DFT results

Li2Ga2SO3 in #7 by WC -> calculated electronic band gap 3.01 eV
TiSiGe in #22, Nb at the Ti position (next to 4 Ge and 6 Si), with 12.5% niobium by DFT-PBE -> a 4.933 Å, lattice parameter b 8.473 Å, lattice parameter c 8.722 Å, ⟨d_NN⟩ (dopant site, 10-fold coordination) 2.759 Å, ΔV_atom/V_atom 0.299 %
Ag2CuSn in #31 by PBE+rVV10L (remark: doubtful: it includes the strain energy of another functional's geometry) -> ΔH_f 0.02 eV atom⁻¹
V3CN2 in #164 by DFT-r2SCAN -> D(E) averaged from about 0.4 eV below to about 0.4 eV above E_F 0.712 states/eV per atom
(11-20) CdZnS2 surface in #156, thickness t = 3.9 Å by HSE03 -> CBM depth below vacuum 3.23 eV
(11-20) InAlNSb surface in #160, thickness t = 7.9 Å by DFT-PBE -> CBM depth below vacuum 4.49 eV
(010) monoclinic hafnium(IV) oxide surface in #14, thickness t = 10.4 Å by DFT-PBE -> calculated electronic band gap 1.79 eV; vs measured: bulk HfO2 (monoclinic, P21/c): band gap 6.0 eV (approximate)
Fe2PtPd in Pmmm, (110) surface, 8.7 Å film by PET-OMat-S (machine-learned potential) -> surface energy 1.70 J m-2
(110) thortveitite-type magnesium diarsenate surface, thickness t = 15.5 Å by DFT-HSE06 -> valence band maximum below the vacuum level 8.92 eV
FeCoNi in #12 by DFT-PBEsol -> magnetic moment per atom 1.60 Bohr magnetons per atom; vs measured: Fe0.333Co0.333Ni0.333 (alloy, Fm-3m): saturation moment per atom 1.702 μB (5 K, SQUID magnetometry)
(100) PtNiAl2 surface in #31, thickness t = 8.2 Å by DFT (LDA) -> work function φ 4.77 eV
MgZnO2 in #166 by DFT-PBEsol -> a 3.007 Å, lattice parameter c 14.62 Å, density 5.295 g/cm³, average nearest-neighbor distance 2.111 Å, average bond length from Mg to its 6 closest atoms 2.101 Å